First-principles data

Cr2CuBiO6 [Imm2] by DFT-r2SCAN -> volume per atom 10 A^3/atom
Fe3O4F [C2] by r2SCAN+U -> volume per atom 10 A^3/atom
MgK2GeS4 [I-4] by DFT-r2SCAN -> volume per atom 26 A^3/atom
CoEu2Si2O7 [P-421m] by r2SCANh -> volume per atom 14 A^3/atom
ZrO2 [P42/nmc] by DFT-r2SCAN -> volume per atom 11 A^3/atom [experimental value: volume 11.16 Å³/atom (diffraction)]
Ru2GdCP [Cmcm] by DFT-r2SCAN -> volume per atom 15 A^3/atom
NiMnO2(OH)2 [P-3m1] by r2SCAN+rVV10 -> volume per atom 9 A^3/atom
LuKSe2 [R-3m] by DFT-PBE -> volume per atom 28 A^3/atom
GdMoB2 [Pnma] by DFT-r2SCAN -> volume per atom 13 A^3/atom
Mn2Na4O5 [Fddd] by DFT-r2SCAN -> volume per atom 12 A^3/atom [experimental value: volume 12.05 Å³/atom (diffraction)]
AuMnF5 [P-1] by r2SCAN+U -> volume per atom 15 A^3/atom
Zn3LuCsSe5 [R3m] by r2SCAN+rVV10 -> volume per atom 26 A^3/atom
Nb2NdCsO7 [P4/mmm] by DFT-r2SCAN -> volume per atom 16 A^3/atom [experimental value: Nb2NdCsO7 (Pmc21): volume 15.13 Å³/atom (diffraction)]
Ra2ZrTiO6 [P4mm] by r2SCANh -> volume per atom 14 A^3/atom
Cu2ZnB2S5 [P1] by HSEsol -> volume per atom 15 A^3/atom
ULaO4 [I41/a] by DFT-PBE -> volume per atom 14 A^3/atom
Bi2YO4I [P4/mmm] by r2SCAN+rVV10 -> volume per atom 18 A^3/atom [experimental value: volume 18.14 Å³/atom (diffraction)]
inverse spinel CuFe2O4 [Imma] by r2SCAN+U -> volume per atom 11 A^3/atom
Os2Co3Si [P63/mmc] by DFT-r2SCAN -> volume per atom 12 A^3/atom
Mn2K3Si2O8 [C2] by DFT-PBE -> volume per atom 16 A^3/atom
Sc5Cl8 [C2/m] by DFT-r2SCAN -> volume per atom 25 A^3/atom
EuBi2O4I [P4/mmm] by DFT-r2SCAN -> volume per atom 19 A^3/atom [experimental value: volume 18.52 Å³/atom (diffraction)]
Rb2VBr4Cl2 [I4/mmm] by r2SCAN+rVV10 -> volume per atom 29 A^3/atom
K2FeF5 [C2/m] by DFT-r2SCAN -> volume per atom 15 A^3/atom [experimental value: volume 15.10 Å³/atom (296 K, diffraction)]
H3SCl [R3m] by r2SCAN+D4 -> volume per atom 14 A^3/atom
AgCs2BSe4 [P-1] by r2SCAN+rVV10 -> volume per atom 36 A^3/atom
CuAgBaO4 [Amm2] by r2SCAN+rVV10 -> volume per atom 16 A^3/atom
NaF [P63/mmc] by DFT-PBE -> volume per atom 16 A^3/atom [experimental value: NaF (Fm-3m): volume 12.49 Å³/atom (341 K, diffraction)]
wurtzite BaO [P63mc] by DFT-PBE -> volume per atom 26 A^3/atom
MoNbEu2N4 [Pmma] by DFT-PBE -> volume per atom 12 A^3/atom
PtNa2H3 [P4/mmm] by DFT-HSE06 -> volume per atom 15 A^3/atom
LuAgSn2 [P4/mmm] by DFT-r2SCAN -> volume per atom 23 A^3/atom